DFT results

Nb4CAs3 [Pmmm] by PBE → theoretical band gap 0.0 eV
SrPd2As2 [I4/mmm], at 8 GPa by PBEsol → theoretical band gap 0.0 eV; vs measured: SrPd2As2 (ThCr2Si2 type, collapsed tetragonal, I4/mmm) at ambient pressure: band gap 0 eV (a metal, no gap)
Zn2SSe [P-4m2], -1.6% biaxial strain in the (001) plane by PBE → theoretical band gap 1.7 eV
GaAlNP [Pmm2] by BLYP → theoretical band gap 0.0 eV
Nb4CrC2N3 [P-6m2] by PBEsol → theoretical band gap 0.0 eV
SnTeO4 [Cmmm] by PBEsol → theoretical band gap 0.6 eV
geikielite (MgTiO3) [R-3] by HSE06 → theoretical band gap 5.1 eV; vs measured: band gap 3.7 eV (298 K)
Zr2CSn MAX phase by r2SCAN → theoretical band gap 0.0 eV
TiAsCl [P3m1], biaxial ε∥ = +0.5%, (0001) plane by PBEsol0 → theoretical band gap 1.9 eV
Al2TaNbO8 [Cm], -3% biaxial strain in (001), no Poisson relaxation by HSE06@PBE → theoretical band gap 5.2 eV
RbKS3 [Cmc2_1] by HSE06@PBE → theoretical band gap 2.4 eV
w-AlN by PBEsol0 → theoretical band gap 6.1 eV; vs measured: band gap 6.2 eV (wurtzite, 300 K, direct)
GaAlO3 [R3m] by PBEsol → theoretical band gap 3.0 eV; vs measured: GaAlO3 (alloy, R-3c): band gap 6.45 eV (film, XPS energy-loss onset)
Sc3InAl2N6 [P3m1], at 8 GPa by PBE → theoretical band gap 0.6 eV
KAg2Cl3 [Immm] by PBE0 → theoretical band gap 3.8 eV
wurtzite CdSe [P6_3mc] by HSE06 → theoretical band gap 1.6 eV; vs measured: band gap 1.73 eV (wurtzite)
AlBNP [P-6m2], +1% uniaxial strain along [11-20] by HSE06@PBE → theoretical band gap 0.5 eV
TlBiTe2 [R-3m] by WC (remark: doubtful: the gap is so narrow that the bands may be crossed or inverted) → theoretical band gap 0.1 eV
MgCdSn2O6 [R3] by HSE06@PBE → theoretical band gap 3.1 eV
NbTi3O8 [C2/m], +2.4% uniaxial strain along [100], other dimensions held by PBE → theoretical band gap 0.0 eV
RbCa4AsO3 [P-6m2], uniaxial [0001] strain of -1.6% by AM05 → theoretical band gap 1.4 eV
HfMoSi [Pnma], +2.25% shear strain between [010] and [001] by WC → theoretical band gap 0.0 eV
α-GeTe [R3m] by PBE → theoretical band gap 0.4 eV; vs measured: optical gap 0.5 eV
T1-phase NaNbO3 by HSE06@PBE → theoretical band gap 3.6 eV; vs measured: NaNbO3 (orthorhombic perovskite, Pbcm): band gap 3.45 eV
GePbO2 [P4mm], at 3 GPa by PBE → theoretical band gap 0.9 eV
WMoS2Se2 [P3m1], biaxial ε∥ = -2.4%, (0001) plane by HSE06@PBE → theoretical band gap 1.2 eV; vs measured: WMoS2Se2 (alloy, P63/mmc): optical gap 1.74 eV (nanostructure, UV-Vis absorbance)
AgCuCl2 [P3m1], +2.4% biaxial strain in the (0001) plane, other dimensions held by PBE0 → theoretical band gap 2.8 eV
Ga2BAs3 [P3m1], biaxial ε∥ = -1%, (0001) plane by HSE06 → theoretical band gap 0.7 eV
TiTaAl2 [P4/mmm] by PBEsol → theoretical band gap 0.0 eV
PbCdSe2 [P4mm] by rev-vdW-DF2 → theoretical band gap 0.0 eV
ScInAlN3 [I4mm] by PW91 → theoretical band gap 0.8 eV
SnPtS2Se2 [P3m1], +2.25% shear, axes [11-20] and [0001] by rev-vdW-DF2 (remark: doubtful: the gap is so narrow that the bands may be crossed or inverted) → theoretical band gap 0.0 eV